Computed values

Compound & Space group & System & Functional & Remark & Result & measured \\
\hline
Sc4AlN5 & R-3m & -2.4% biaxial strain in the (0001) plane & GGA-PBEsol & - & lattice parameter a 3.034 Å; c 38.28 Å; crystallographic density Dx 4.520 g/cm3; mean NN distance 2.157 Å; shortest Sc nearest-neighbour distance 2.188 Å; largest Sc–ligand distance in the first coordination shell 2.190 Å & - \\
BaPbZr₂O₆ & Pmm2, no. 25 & uniaxially strained by -1.6% along [001] & LAK & - & calculated smallest direct gap 4.264 eV & - \\
TiRu₂Al & P4/mmm, no. 123 & uniaxially strained by +3% along [001] & GGA-PBEsol & without LO-TO splitting & ω_max(Γ) 335 cm⁻¹ & - \\
ordered KNaSi₀.₂₅Ge₀.₇₅As₂ & C2, no. 5 & - & PBEsol+D3 & doubtful: the k-points may have missed a band edge, or a crossing of bands & electron effective mass 0.15 m0 & - \\
WAs₂O₇ & P2₁/c, no. 14 & - & GGA-PBEsol & - & electron effective mass 1.11 m0 & - \\
KNbO₂S & P4mm, no. 99 & +4.5% biaxial strain parallel to (001) & rSCAN & - & calculated smallest direct gap 2.294 eV & - \\
Cs₂NaBiI₆ & Fm3̄m, no. 225 & -1.5% biaxial strain parallel to (111) & r²SCAN & - & lattice parameter a 12.30 Å; crystallographic density Dx 4.499 g/cm3; mean NN distance 3.310 Å; shortest Bi nearest-neighbour distance 3.056 Å; largest Bi–ligand distance in the first coordination shell 3.056 Å; lattice strain Δd/d0 of the (111) planes 1.487 % & - \\
SnSi₂O₆ & C2, no. 5 & - & rigid-ion Morse (force field) & - & atomic volume 14.8 Å^3/atom & - \\
Al₃B₃N₄Sb₂ & Amm2, no. 38 & - & vdW-DF-cx & - & DOS within ~0.4 eV of EF 0.222 states/eV per atom & - \\
Ti₂Nb₅ & C2/m, no. 12 & +2% biaxial strain parallel to (001) & GGA-PBE & - & largest Nb–ligand distance in the first coordination shell 3.422 Å; lattice strain Δd/d0 of the (001) planes -2.287 % & - \\
VHfTaC₃ & P3̄m1, no. 164 & P3̄m1-type order, 17% pairs of dissimilar atoms & GGA-PBEsol & - & DOS within ~0.4 eV of EF 0.365 states/eV per atom & - \\
MgScInC & P-6m2 & - & r²SCAN & - & E_form -0.28 eV atom⁻¹ & - \\
TiWO₅ & Amm2, no. 38 & uniaxially strained by +1.6% along [010] & MACE-MPA-0 (machine-learned potential) & - & E(ε) − E(0) 2.763 meV/atom; σ (uniaxial, tension positive) 4.024 GPa & - \\
ordered Hf₀.₅Ti₀.₅Si & Cmmm, no. 65 & - & RPBE & - & DOS within ~0.2 eV of EF 0.475 states/eV per atom & - \\
InGa₂SbAs₂ & P3m1, no. 156 & - & GGA-PBEsol & doubtful & elastic stiffness c44 27.78 GPa; Voigt-Reuss-Hill Poisson ratio ν_VRH 0.272; theoretical Vickers hardness (Hv, empirical model) 4.642 GPa; aggregate compressional wave velocity VP 4.232 km s⁻¹; transverse sound velocity vt of the polycrystalline aggregate 2.367 km s⁻¹; Debye temperature from elastic wave velocities 263.1 K & - \\
TiMo6Al & Pm-3 & -3% uniaxial strain along [111] & PET-OMat-S (machine-learned potential) & - & atomic volume 15.5 Å^3/atom & - \\
ordered In₀.₅Ga₀.₅P₀.₅As₀.₅ & R3m, no. 160 & +2.4% equibiaxial strain in (0001), other strain components zero & PET-MAD-S 1.6 (machine-learned potential) & without LO-TO splitting & ω_max(Γ) 309 cm⁻¹ & - \\
Li₄NH & I4₁/a, no. 88 & -2% biaxial strain parallel to (100) & GGA-PBEsol & without LO-TO splitting & ω_max(Γ) 936 cm⁻¹ & unstrained Li4NH (I41/a): highest zone-centre phonon 775 cm⁻¹ (powder, Raman spectroscopy) \\
PbSi₃CGe₃ & R3m, no. 160 & - & r²SCAN & - & atomic volume 20.1 Å^3/atom & - \\
CaIrO₃ & Cmcm, no. 63 & +1% biaxial strain parallel to (001) & GGA-PBE & - & magnetization M 0.15 μB/atom & unstrained CaIrO3 (Cmcm): saturation moment per atom 0.008 μB (polycrystal, 5 K, SQUID magnetometry) \\
InAlAsBi & R3m, no. 160 & cell parameters taken from InAlAsSb & GGA-PBE & - & softest optical mode frequency at q = 0 (negative if unstable) 34.21 cm⁻¹ & - \\
KGeAsBr2 & P-6m2 & at 1.5 GPa & GGA-PBE & - & atomic volume 31.3 Å^3/atom & - \\
ordered Hf₀.₅Zr₀.₅S₂ & - & ultrathin sheet, strained +1.5% along both in-plane axes & LAK & - & ionization potential (IP) 6.94 eV & - \\
PbZnS₂ & R3̄m, no. 166 & - & r2SCAN+rVV10 & - & harmonic mean of the directional hole effective masses 0.333 m0 & - \\